First-principles data

crystal & space group & theory & remark & result & expt. \\
\hline
CsKNaAlH6 & F-43m & PBEsol & - & one-third of the trace of the high-frequency dielectric tensor 3.667; long-wavelength index of refraction (isotropic average) 1.915; optical birefringence (extraordinary minus ordinary) 0.000 & - \\
Al4PAs3 & Pmm2 & PBE & - & one-third of the trace of the high-frequency dielectric tensor 9.202; long-wavelength index of refraction (isotropic average) 3.033 & - \\
LiH & Fm-3m & PBEsol & - & one-third of the trace of the high-frequency dielectric tensor 4.727; long-wavelength index of refraction (isotropic average) 2.174; optical birefringence (extraordinary minus ordinary) 0.000 & electronic permittivity = 3.6 (table mostly at 300 K), refractive index = 1.9 (prism indices at 436-589 nm extrapolated to infinite wavelength) \\
ordered Hf$_{0.5}$Ti$_{0.25}$Zr$_{0.25}$O$_2$ & P$\bar{4}$2m & PBEsol & - & one-third of the trace of the high-frequency dielectric tensor 5.649; long-wavelength index of refraction (isotropic average) 2.377; optical birefringence (extraordinary minus ordinary) 0.000 & - \\
BiLi$_2$AsO$_6$ & R3 & PBE & - & one-third of the trace of the high-frequency dielectric tensor 4.536; long-wavelength index of refraction (isotropic average) 2.130 & - \\
Hf2ZrPtS8 & P-1 & PBE+D3(BJ) & doubtful & one-third of the trace of the high-frequency dielectric tensor 11.54; long-wavelength index of refraction (isotropic average) 3.397 & - \\
ferroelectric TaLiO$_3$ & - & PBE & - & one-third of the trace of the high-frequency dielectric tensor 5.076; long-wavelength index of refraction (isotropic average) 2.253; optical birefringence (extraordinary minus ordinary) 0.022 & electronic permittivity = 4.53 (single crystal, along c, 300 K, infrared reflectivity fit), refractive index = 2.18 (at 633 nm, zero field), size of the birefringence = 0.006 (single crystal, at 589 nm) \\
SnGeSi$_{10}$ & Cm & PBE & doubtful & one-third of the trace of the high-frequency dielectric tensor 14.15; long-wavelength index of refraction (isotropic average) 3.762 & - \\
SnGe2N4 & Pm & PBEsol & doubtful & one-third of the trace of the high-frequency dielectric tensor 5.970; long-wavelength index of refraction (isotropic average) 2.443 & - \\
ordered NaBr$_{0.25}$Cl$_{0.75}$ & Pm$\bar{3}$m & PBEsol & - & one-third of the trace of the high-frequency dielectric tensor 2.656; long-wavelength index of refraction (isotropic average) 1.630; optical birefringence (extraordinary minus ordinary) 0.000 & - \\
ordered BeSe$_{0.75}$S$_{0.25}$ & P$\bar{4}$3m & r2SCAN & - & one-third of the trace of the high-frequency dielectric tensor 5.423; long-wavelength index of refraction (isotropic average) 2.329; optical birefringence (extraordinary minus ordinary) 0.000 & - \\
Ti$_2$HfBa$_3$O$_9$ & P$\bar{3}$m1 & PBE & - & one-third of the trace of the high-frequency dielectric tensor 5.873; long-wavelength index of refraction (isotropic average) 2.423; optical birefringence (extraordinary minus ordinary) -0.010 & - \\